When HgSO4 (Pmn21) is measured, the volume is 12.59 Å³/atom (diffraction). HgSO4 (mercury(II) sulfate) (space group No. 31) was studied in LDA, where its volume equals 12 Å3/atom.
ordered GaP0.5As0.5(110) (space group No. 26) (film 10.3 angstroms in thickness) was studied in RPBE (remark: doubtful: it includes the strain energy of another functional's geometry), where its E_surf equals 0.5 J m-2.
Within r²SCAN, Sc3AlN4 (space group Pm-3m) is found to have a calculated energy gap of 0.8 eV.
Within PET-OMat-S (machine-learned potential), the (11-20) surface of In3Ga2AsSb4 (space group R3m) (9.0 Å film) is found to have an E_surf of 0.4 J m-2.
Within PBE+D3(BJ), an isolated sheet of Sb2Te3 (diantimony tritelluride) (space group No. 166) (1-layer-thick film) is found to have a ΔE_f of 0.0 eV atom⁻¹.
Experiment gives Sb (R-3m) a volume of 30.20 Å³/atom (diffraction). rhombohedral elemental antimony was studied in PBEsol, where its volume equals 30 Å3/atom.
Within PET-OMat-S (machine-learned potential), Zr3C2 (space group No. 160) is found to have a bulk modulus B of 143 GPa.
Bi substituting for Hf in a sheet of HfSSe (25% Bi) was studied in PBE, where its calculated widest gap in the density of states around E_F equals 1.317 eV and its calculated ε(lowest unoccupied) − ε(highest occupied) equals 0.000 eV.
Within PET-OMat-S (machine-learned potential), the (100) surface of Ga4AlAs4Sb (space group Imm2) (6.2 Å film) is found to have an E_surf of 0.6 J m-2.
Within PBE, the (11-20) face of Hg (quicksilver) (space group No. 191) (film 8.4 angstroms in thickness) (remark: doubtful) is found to have a density of states N(E) averaged over approximately E_F ± 0.2 eV of 0.116 states/eV per atom.
A Zr_Ti center in TiVSi4 (space group No. 5) (substituted fraction x = 1/6) was studied in PBEsol, where its density of states N(E) averaged over approximately E_F ± 0.4 eV equals 0.492 states/eV per atom.
Within PBEsol, In3PAsSb(100) (space group No. 44) (film 8.9 angstroms in thickness) (remark: doubtful: it includes the strain energy of another functional's geometry) is found to have an E_surf of 0.5 J m-2.
Within PBE+D3, a Ga_Se[0] center (site 3 of 3) in a sheet of ordered GaSe0.875S0.125 (32 atoms/cell) (remark: doubtful) is found to have a workfunction of 5.0 eV.
Within PBEsol, the (100) surface of Pd5Cu2 (space group C2/m) (16.4 Å film) (remark: doubtful: it includes the strain energy of another functional's geometry) is found to have an E_surf of 1.9 J m-2.
A neutral C vacancy (site 1 of 3) in Hf2Mo2C3 (space group R3m) (28-atom cell) was studied in r²SCAN, where its density of states N(E) averaged over approximately E_F ± 0.4 eV equals 0.414 states/eV per atom.
NbW2CN2(100) (space group No. 5) (film 12.1 angstroms in thickness) was studied in PBEsol, where its density of states N(E) averaged over approximately E_F ± 0.2 eV equals 0.350 states/eV per atom.
Within PBEsol, the (110) face of NiO (nickelous oxide) (space group No. 225) (film 4.4 angstroms in thickness) (remark: not the ground state; doubtful) is found to have a spin polarization around the Fermi energy of -0.68 % and a largest single-site spin moment (m_max) of 0.191 Bohr magnetons.
In experiments on GaAlO3 (alloy, R-3c), the band gap is 6.45 eV (film, XPS energy-loss onset). Within PBE0@PBE, GaAlO3 (space group No. 148) is found to have a calculated widest gap in the density of states around E_F of 6.631 eV and a calculated ε(lowest unoccupied) − ε(highest occupied) of 6.631 eV.
A Cu_Hg center (site 1 of 3) in Cd3Hg3STe5 (space group No. 8) (substituted fraction x = 1/9) was studied in PBEsol, where its energy of substitution equals 0.5 eV.
HfZrTi2O8 (space group No. 35) was studied in PBEsol, where its calculated widest gap in the density of states around E_F equals 2.344 eV and its calculated ε(lowest unoccupied) − ε(highest occupied) equals 2.344 eV.
Within PET-OMat-S (machine-learned potential), W5Mo (space group Cmmm) is found to have a volume of 16 Å3/atom.
The (010) surface of TaWMo (space group Amm2) (6.8 Å film) was studied in r²SCAN, where its workfunction equals 4.8 eV.
Within revPBE, Ni3PtPd2Au2 (space group Fmm2) (remark: doubtful: it includes the strain energy of another functional's geometry) is found to have a ΔE_f of 0.1 eV atom⁻¹.
In experiments on SiO2 (phase not stated), the electron affinity is 0.9 eV. Within PBEsol, the (0001) face of low quartz (silicon(IV) oxide) (film 12.7 angstroms in thickness) is found to have an electron affinity (EA) of 4.6 eV.